We ran DFT (LDA) on BiAg3S4 (space group I-42m, No. 121) and found that its volume is 23 Å³ per atom.
We ran PET-OMat-S (machine-learned potential) on NbTaZr2Ge2 (space group Immm, No. 71) and found that its volume is 19 Å³ per atom.
When IrPdGeSi (space group Cmmm, No. 65) is calculated with DFT-PBEsol, the volume is 14 Å³ per atom.
We ran r2SCAN+D4 on SrLiNaSiO4 (space group I-4, No. 82) and found that its volume is 12 Å³ per atom.
We ran DFT-r2SCAN on CdLiCsO2 (space group P3m1, No. 156) and found that its volume is 17 Å³ per atom.
We ran DFT-HSE06 on WSnCu6Se4S4 (space group Imm2, No. 44) and found that its volume is 22 Å³ per atom.
When CuKCl2 (space group I-42d, No. 122) ((001) in-plane biaxial strain of -1.5%) is calculated with DFT-r2SCAN, the volume is 24 Å³ per atom.
We ran PET-OMat-S (machine-learned potential) on RuGe2 (space group I4/mcm, No. 140) and found that its volume is 16 Å³ per atom.
We ran DFT-PBEsol on Zr2CS MAX phase (space group P6_3/mmc, No. 194) ((10-10) in-plane biaxial strain of -1.5%) and found that its volume is 15 Å³ per atom. In experiments on unstrained Zr2CS (P63/mmc), the volume is 15.12 Å³/atom (diffraction).
When AlGa2P3 (space group Cmc2_1, No. 36) is calculated with BEEF-vdW, the volume is 21 Å³ per atom.
When MoHf5 (space group Cmmm, No. 65) is calculated with PET-MAD-S 1.6 (machine-learned potential), the volume is 21 Å³ per atom.
When Au2N2C2SO (space group Pm) is calculated with r2SCAN+D3(BJ), the volume is 18 Å³ per atom.
When TiP-type ZrP is calculated with DFT-r2SCAN, the volume is 19 Å³ per atom. Experiment gives ZrP (Fm-3m) a volume of 18.30 Å³/atom (diffraction).
We ran rMS-RPBEl on CuAgHf2 (space group P4/mmm, No. 123) and found that its volume is 18 Å³ per atom.
When Pt3Ti (space group I4/mmm, No. 139) is calculated with PET-MAD-S 1.6 (machine-learned potential), the volume is 15 Å³ per atom. Measurements on Pt3Ti (P-3m1) find a volume of 14.61 Å³/atom (diffraction).
We ran PET-MAD-S 1.6 (machine-learned potential) on Ag3HF2 (space group P-3m1) and found that its volume is 13 Å³ per atom.